DFT results

## SrAg2PbCl6 (R-3), +1.5% uniaxial strain along [1-100]
MN12-SX results
calculated smallest direct gap: 4.740 eV

## B2NP (I-42d), -2.4% biaxial strain in the (001) plane
HSE06 results
calculated smallest direct gap: 3.721 eV

## ScNbO4 (P2/c), on the lattice of AlNbO4
AM05 results
calculated smallest direct gap: 3.193 eV
experiment: unstrained ScNbO4 (monoclinic wolframite-type, P2/c): band gap 4.8 eV (powder, UV-vis diffuse reflectance)

## HfRhAs (F-43m), on the lattice of TiRhAs
HSE06 results
calculated smallest direct gap: 1.865 eV

## In7N2P4As (R3m), -2.25% uniaxial strain along [11-20]
HSE06 results
calculated smallest direct gap: 0.257 eV
energy relative to the unstrained cell: 2.938 meV/atom
uniaxial stress, positive in tension: -2.009 GPa

## ZrSe2 (R-3m), -0.75% biaxial strain in the (0001) plane
HSEsol results
calculated smallest direct gap: 1.762 eV
experiment: unstrained ZrSe2 (P-3m1): smallest direct gap 1.61 eV

## RbLiSO4 (F-43m), on the lattice of CsLiSO4
PBEsol results
calculated smallest direct gap: 4.963 eV

## zinc-blende CdS (F-43m), +2% uniaxial strain along [001], other dimensions held
HSE06 results
calculated smallest direct gap: 1.834 eV
experiment: unstrained CdS (sphalerite, F-43m): band gap 2.42 eV (298 K)